DFT results

MACE-MPA-0 (machine-learned potential) run on Zr3Co3Zn2Hg (space group Amm2, #38), ordered Pm structure with 50% unlike-atom pairs finished: energy relative to the Amm2 order with 33% unlike pairs = 2.150 meV/atom
r2SCAN+rVV10 run on SnGeSTe (space group Pm, #6), uniaxial strain ε = -1.5% along [010] finished: mean electron mass = 0.30 m_e
MACE-MPA-0 (machine-learned potential) run on ZrTe3 (zirconium tritelluride) (space group P4/mmm, #123) (remark: without LO-TO splitting) finished: top optical phonon = 153 cm-1; vs measured: ZrTe3 (monoclinic ZrTe3, P21/m): highest zone-centre phonon = 215 cm⁻¹ (300 K, confocal Raman)
MACE-MPA-0 (machine-learned potential) run on Zr2MnIr2CoAl2 (space group P-4m2, #115) finished: energy of formation = -0.65 eV/atom
r²SCAN run on BaZnSb2 (space group P4/nmm, #129) finished: density of states within about 0.2 eV of the Fermi level = 0.125 states/eV per atom
PBEsol run on AuCuBi2O2Se2 (space group P-4m2, #115) finished: energy of formation = -0.63 eV/atom
r²SCAN run on WPd5Te (space group P4/mmm, #123) finished: energy of formation = -0.04 eV/atom
MS-B86bl run on Y3CoZn2 (space group P4/mmm) finished: energy of formation = -0.33 eV/atom